Calculated properties

K_Sr in SrAu4Sn (No. 216) (1 out of 4) was studied in r2SCAN+D3(BJ) (remark: doubtful: it includes the strain energy of another functional's geometry), where its ΔE_sub equals 1.85 eV.
Within r²SCAN, a (0001) slab of YZr3 (No. 194) (t_film = 5.2 Å) is found to have an E_vac − E_F of 3.45 eV.
Within PBEsol+DMFT, a (11-20) slab of PdNi3 (No. 166) (t_film = 5.1 Å) is found to have a calculated VBM–CBM gap of 0.00 eV.
ordered ScP0.25As0.25Sb0.5 (No. 74) was studied in PET-OMat-S (machine-learned potential), where its VRH shear modulus G equals 39.90 GPa, its Young's modulus (Voigt–Reuss–Hill average) equals 101.9 GPa, its maximum zone-centre phonon frequency ω_max of the modelled cell equals 290.2 cm⁻¹, its Poisson's ratio from the Hill-averaged bulk and shear moduli equals 0.277, its v_L (polycrystal) equals 5.156 km s⁻¹ and its v_t (polycrystal) equals 2.863 km s⁻¹.
Within LDA, O_i⁰ in PtPd4Ni4 (No. 139) (27-atom cell, chemical potentials of the pure elements) (remark: doubtful: it includes the strain energy of another functional's geometry) is found to have a defect formation energy of -0.73 eV.
Within SevenNet-0 (machine-learned potential), a (11-20) slab of Pd2Te3 (No. 166) (t_film = 4.0 Å) is found to have a surface formation energy of 0.15 J/m2.
A (010) slab of Pd2In (No. 62) (t_film = 4.2 Å) was studied in HSE06 (remark: doubtful: the cells may differ in a second way, such as a distortion that only some of them made, so their differences needn't come from the stated change), where its DOS near E_F (about ±0.2 eV) equals 0.325 states/eV per atom.
Experiment gives Rb2TeCl6 (Fm-3m) a volume of 29.66 Å³/atom (diffraction). Within HSE06, rubidium hexachlorotellurate (No. 87) is found to have a cell volume per atom of 32.0 Å^3/atom.
In the lab, bulk Cu2CdGeSe4 (stannite, I-42m) shows a band gap of 1.29 eV (300 K, indirect). Within PBEsol, a (100) slab of stannite copper cadmium germanium selenide (No. 121) (t_film = 8.6 Å) is found to have a calculated VBM–CBM gap of 0.73 eV.
Within r2SCAN+SOC, the (11-20) surface of TiTa2NbMo4 (R-3m) (4.5 Å film) is found to have an E_vac − E_F of 4.57 eV.
A (010) slab of CsRbPdSe2 (No. 44) (t_film = 11.4 Å) was studied in HSE12, where its calculated E_g (direct) equals 1.903 eV.
Ga_Al in Ta2MoAlN2 (No. 129) (1 out of 8) was studied in r²SCAN, where its DOS near E_F (about ±0.4 eV) equals 0.291 states/eV per atom.
Within WC, Sb_Te (8-fold site) in Tl4PbTe3 (No. 140) (1 out of 12) (remark: doubtful) is found to have a ΔE_sub of 1.11 eV.
Within HSE06, Se_S in Ag3GeS4 (No. 121) (1 out of 16) is found to have a DOS near E_F (about ±0.4 eV) of 0.496 states/eV per atom.
A (100) slab of Hf2PdGe2 (No. 127) (t_film = 13.1 Å) was studied in HSE12, where its calculated VBM–CBM gap equals 0.00 eV.
Within LDA, a (010) slab of TeSe (No. 19) (t_film = 9.9 Å) is found to have an E_vac − E_F of 5.04 eV.